Formula  Symmetry  Case  expt.  Theory  Remark  Result
eskolaite (Cr<sub>2</sub>O<sub>3</sub>)  -  neutral Cu at an interstitial site (Cu<sub>i</sub>), supercell size: 40 atoms  undoped Cr2O3 (eskolaite, R-3c): band gap = 3.5 eV  DFT-PBEsol  -  theoretical widest gap near the Fermi level 1.196 eV; theoretical gap between filled and empty levels 0.000 eV
Rb2PtCl4  P4/mmm  Bi substituting for Pt, 1 in 4  -  DFT (r2SCAN)  -  theoretical widest gap near the Fermi level 1.303 eV; theoretical gap between filled and empty levels 1.303 eV
rhombohedral KInS<sub>2</sub>  R-3m, rhombohedral  -  -  HSE06@PBE  -  theoretical widest gap near the Fermi level 2.854 eV; theoretical gap between filled and empty levels 2.854 eV
tetragonal Sc<sub>2</sub>CdS<sub>4</sub>  I4<sub>1</sub>/amd, tetragonal  substitutional Ca impurity at the Cd site (Ca<sub>Cd</sub>), 1/4 substitution  undoped Sc2CdS4 (spinel, Fd-3m): band gap = 2.3 eV  DFT (LDA)  -  theoretical widest gap near the Fermi level 1.116 eV; theoretical gap between filled and empty levels 1.116 eV
tetragonal ordered Cd<sub>0.2</sub>Mg<sub>0.8</sub>O  I-4m2, tetragonal  -  -  HSEsol  -  theoretical widest gap near the Fermi level 3.265 eV; theoretical gap between filled and empty levels 3.265 eV
triclinic In<sub>6</sub>AlAs<sub>7</sub>  P1, triclinic  substitutional Ti impurity at the In site (Ti<sub>In</sub>) (site 2 of 6), 1/12 substitution  -  DFT (r2SCAN)  doubtful: the moment doesn't fit the electron count, so bands are partly filled on this k-mesh  theoretical widest gap near the Fermi level 0.578 eV; theoretical gap between filled and empty levels 0.000 eV
NaO3Cl  P-1  -  -  HSE06@PBE  -  theoretical widest gap near the Fermi level 6.764 eV; theoretical gap between filled and empty levels 6.764 eV
trigonal ordered ScIn<sub>0.5</sub>Ga<sub>0.5</sub>O<sub>3</sub>  P-3m1, trigonal  -  -  PBE0  -  theoretical widest gap near the Fermi level 4.506 eV; theoretical gap between filled and empty levels 4.506 eV
trigonal ordered W<sub>0.5</sub>Mo<sub>0.5</sub>SeTe  P3m1, trigonal  -  -  DFT (LDA)  -  theoretical widest gap near the Fermi level 0.493 eV; theoretical gap between filled and empty levels 0.493 eV
YSc3AlN5  Cm  -  -  PBE0  -  theoretical widest gap near the Fermi level 1.947 eV; theoretical gap between filled and empty levels 1.947 eV
GaAl2N3  P63mc  Ge substituting for Al (site 2 of 2), 1 in 16  GaAl2N3 (alloy, P63mc): band gap = 4.87 eV (film, optical transmittance and reflectance)  PBEsol+D3  -  theoretical widest gap near the Fermi level 2.585 eV; theoretical gap between filled and empty levels 0.000 eV
trigonal GeBiSb<sub>3</sub>Te<sub>7</sub>  P3m1, trigonal  neutral vacancy on the Te sublattice (V<sub>Te</sub>) (site 5 of 7), supercell size: 36 atoms  -  rev-vdW-DF2  -  theoretical widest gap near the Fermi level 0.287 eV; theoretical gap between filled and empty levels 0.287 eV
Mg2Zn5O7  R3m  neutral O vacancy (site 6 of 7), 42-atom cell  -  HSE06@PBE  -  theoretical widest gap near the Fermi level 1.770 eV; theoretical gap between filled and empty levels 1.770 eV
4H-SiC  P63mc  -  band gap = 3.26 eV (4H, 300 K)  AM05  -  theoretical widest gap near the Fermi level 2.117 eV; theoretical gap between filled and empty levels 2.117 eV
orthorhombic ordered AlP<sub>0.5</sub>As<sub>0.5</sub>  Pmn2<sub>1</sub>, orthorhombic  neutral As antisite on the P site (As<sub>P</sub>), supercell size: 32 atoms  -  HSE03  -  theoretical widest gap near the Fermi level 1.824 eV; theoretical gap between filled and empty levels 1.824 eV
B1 RbBr  -  substitutional S impurity at the Br site (S<sub>Br</sub>), 6.25% S doping  undoped RbBr (rocksalt, Fm-3m): band gap = 7.4 eV  HSE06+D3(BJ)  -  theoretical widest gap near the Fermi level 2.625 eV; theoretical gap between filled and empty levels 1.954 eV; net spin moment of the cell 1 μB; largest spin moment on one atom 0.508 μB